Dy3AlN (Pm-3m): calculated and measured properties

Lattice constant a
- calculated, DFT-PBEsol: 4.726 Å
- experiment: 4.751 Å (X-ray powder diffraction)